Computed values

Calculations on the (001) surface of Ca3Zn4 (space group Immm) with RPBE (remark: on (001), next to Ca and Zn) yield a RPBE energy barrier for dissociative chemisorption of N2(g) of 1.49 eV, a dissociation barrier of adsorbed N2 (RPBE) of 1.65 eV, a transition-state energy E_TS for dissociative adsorption of N2 with the RPBE functional of 1.49 eV and a RPBE energy of N2 fragments coadsorbed on neighboring sites of 0.15 eV.

Calculations on ZnVO3F (space group C2/m) with r²SCAN+rVV10 yield an average volume per atom of 11 Å^3/atom.

When Sb8 Te9 (R-3m) is measured, the volume is 31.85 Å³/atom (293 K, diffraction). With r²SCAN+rVV10, we obtain for Sb8 Te9 (space group R-3m) an average volume per atom of 33 Å^3/atom.

Calculations on O13 Sr5 V3 (space group P63/m) (element: V) with PBEsol+U+V (U and V by linear response) yield a largest magnetic moment on any atom calculated with PBEsol+U+V of 0.86 μB.

Calculations on C1 La3 Sb1 (space group P63/mmc) with r2SCAN yield an E_f of -0.8 eV/atom.

With HSE06, we obtain for Mn3 S4 V1 (space group R-3m) a calculated bandgap of 2.2 eV.

Experimentally, SiC (cubic, F-43m) has an ionisation energy of 7 eV (photoemission threshold). With r2SCAN, we obtain for the (110) surface of zinc blende SiC an ionization energy of 5.7 eV.

Calculations on Sc4Ir3Tl2 (space group I4/mmm) with r2SCAN yield an E_f of -0.8 eV/atom.

When BaBAsO5 (P31) is measured, the volume is 13.54 Å³/atom (diffraction). Calculations on stillwellite-type BaBAsO5 with HSE06 yield an average volume per atom of 14 Å^3/atom.

Calculations on Cl1 F32 K15 N16 O16 (space group P1) with r²SCANh yield an E_f of -1.4 eV/atom.

Calculations on As3 Bi2 O12 Sb3 (space group P-1) with r2SCAN yield an equilibrium crystal shape (ECS) elongation of 1.22, a flatness of the Wulff construction of 7.96 and a percentage of total facet area from the dominant form in the equilibrium morphology of 82 %.

Calculations on Li4CdZnIn4Se4S6 (space group P21/m) with r2SCAN yield a calculated smallest direct gap of 1.89 eV.

Calculations on Bi6 Ca3 Pb3 Te16 (space group R-3m) with r²SCAN+rVV10 yield a density of 7.01 g/cm^3, a ΔE vs. competing phases of 59 meV/atom, a cohesive energy of 3.15 eV/atom and a D(E_F) of 0.50 per eV per atom.

Calculations on TiV5W3Ag (space group P4/nmm) with PBEsol yield a density of 11.10 g/cm^3, a ΔE vs. competing phases of 21 meV/atom and a D(E_F) of 0.97 per eV per atom.

Calculations on Ca2Ge3O8 (space group R-3c) with r2SCAN yield an average volume per atom of 12 Å^3/atom.

With r²SCAN+rVV10, we obtain for Nb3V2Te4 (space group Cm) a largest atomic magnetic moment of 1.63 μB, a μ_0M_s of 0.00 T and an energy of the lowest non-ferromagnetic order relative to the ferromagnetic state of -17 meV per magnetic atom.

With r²SCAN+rVV10, we obtain for the (110) surface of ordered ZnSnSb0.5P1.5 (space group C2) (remark: may be polar) a specific surface energy of 0.8 J/m2.

When Ce1 Ni3 (P63/mmc) is measured, the volume is 14.67 Å³/atom (diffraction). With r²SCAN+rVV10, we obtain for Ce1 Ni3 (space group Pmma) an average volume per atom of 14 Å^3/atom.

With r²SCAN+rVV10, we obtain for As10 Ca9 Cd1 Si1 (space group P-6) a largest atomic magnetic moment of 0.64 μB, a μ_0M_s of 0.04 T, a spin polarization ratio at the Fermi energy (absolute value) of 28 % and an energy of the lowest non-ferromagnetic order relative to the ferromagnetic state of 10 meV per magnetic atom.

Calculations on the (121) surface of Na1 Pd4 (space group I4/m) with r2SCAN yield a work function of 4.0 eV.

With r²SCAN+rVV10, we obtain for InSbS3 (space group R-3) a magnetization M of 0.0 Bohr magnetons per atom.

With r²SCAN+U, we obtain for the (010) surface of O22 Sr9 Ti6 (space group P2/m) an ionization energy of 3.1 eV.

Calculations on Li2SiTeS2 (space group Cmc21) with derived from HSE06, and from the study of doping limits (r²SCAN, against HSE06's band edges) yield a width of the Fermi-level window between the doping limits of 1.77 eV.

With PBEsol, we obtain for B17 Si3 Ti10 (space group Cmcm) an E_f of -1.0 eV/atom.

With r2SCAN, we obtain for the (001) surface of Ba2 Ca1 Zn2 (space group I4/mmm) (remark: on (001), with the saddle 0.44 eV below the gas) an energy barrier for dissociating gaseous N2 on the surface (r²SCAN) of 0.00 eV.

With a hybrid's calculation of manganese's light (HSE06 ΔSCF on r²SCAN+U's structure, scaled to measurement), we obtain for Cu1 La1 Mg1 S3 (space group Cmcm) an emission energy E_em of Mn²⁺ of 1.91 eV.

Calculations on Al4 Cd2 Cr3 Te12 (space group P-3m1) with r²SCAN+rVV10 yield an average volume per atom of 28 Å^3/atom.

Calculations on the (111) surface of fluorite-type CoSi2 (spin polarization neglected) with r2SCAN yield a specific surface energy of 1.7 J/m2.

With r2SCAN, we obtain for the (11-20) surface of lithium niobate-type MgTiO3 a specific surface energy of 1.6 J/m2.

With r2SCAN, we obtain for Au2 Hf4 Zn1 (space group Cmmm) an E_f of -0.3 eV/atom.

Calculations on AgBO2 (space group Cc) with HSE06 yield a calculated bandgap of 2.8 eV.

Calculations on Mg3ZrSn4I18 (space group P3) with HSE06 yield a magnetization M of 0.0 Bohr magnetons per atom.